DFT results

- KSr₂PCl₂ (No. 164): r2SCAN meta-GGA V/N 30.4 Å³/atom
- LiAlS₂ (No. 166): r2SCAN+rVV10 V/N 15.7 Å³/atom
- ZnMoO₄ (No. 216): r2SCAN meta-GGA V/N 25.5 Å³/atom [measured: ZnMoO4 (P-1): volume 14.27 Å³/atom (diffraction)]
- SrFeH₈ (No. 129): r2SCAN meta-GGA V/N 8.1 Å³/atom
- tridymite-type AlPO₄ (No. 186): r2SCAN+U V/N 17.5 Å³/atom [measured: AlPO4 (P3221): volume 12.88 Å³/atom (298 K, diffraction)]
- CaGe₃Br₈ (No. 166): r2SCAN+rVV10 V/N 29.8 Å³/atom
- NbN (No. 187): r2SCAN meta-GGA V/N 11.4 Å³/atom [measured: NbN (Fm-3m): volume 10.50 Å³/atom (diffraction)]
- RbPdBr₃ (No. 221): r2SCAN meta-GGA V/N 28.5 Å³/atom
- Ni₃MnCl₈ (No. 166): r2SCAN+U V/N 21.9 Å³/atom
- Ni3MnFe2O8 (R3m): r2SCAN meta-GGA V/N 10.0 Å³/atom
- K₂MnTiBr₆ (No. 26): r2SCAN+U+rVV10 V/N 29.9 Å³/atom
- Cs₂HgCl₂ (No. 129): r2SCAN+rVV10 V/N 40.5 Å³/atom
- CoF₂ (No. 136): r2SCAN meta-GGA V/N 11.6 Å³/atom [measured: volume 11.68 Å³/atom (293 K, diffraction)]
- double perovskite Cs₂AgGaBr₆: HSEsol V/N 30.6 Å³/atom
- Ir₃TeBr₇ (No. 156): r2SCAN+rVV10 V/N 26.4 Å³/atom
- AlSnF₆ (No. 148): r2SCAN meta-GGA V/N 13.0 Å³/atom
- GdTl (No. 123): r2SCAN meta-GGA V/N 27.4 Å³/atom
- Sr₂CdP₂ (No. 36): HSEsol V/N 26.2 Å³/atom
- KCN (I4mm): r2SCAN meta-GGA V/N 22.2 Å³/atom
- LiMnTe₂ (No. 152): r2SCAN meta-GGA V/N 24.0 Å³/atom
- Cs₂UOCl₄ (No. 123): r2SCAN meta-GGA V/N 35.3 Å³/atom
- LaZnGe (P63/mmc): r2SCAN meta-GGA V/N 23.1 Å³/atom
- Na₂LiFeF₆ (No. 14): r2SCAN+U V/N 11.1 Å³/atom
- Mg2VO3 (C2/m): r2SCAN+U V/N 9.6 Å³/atom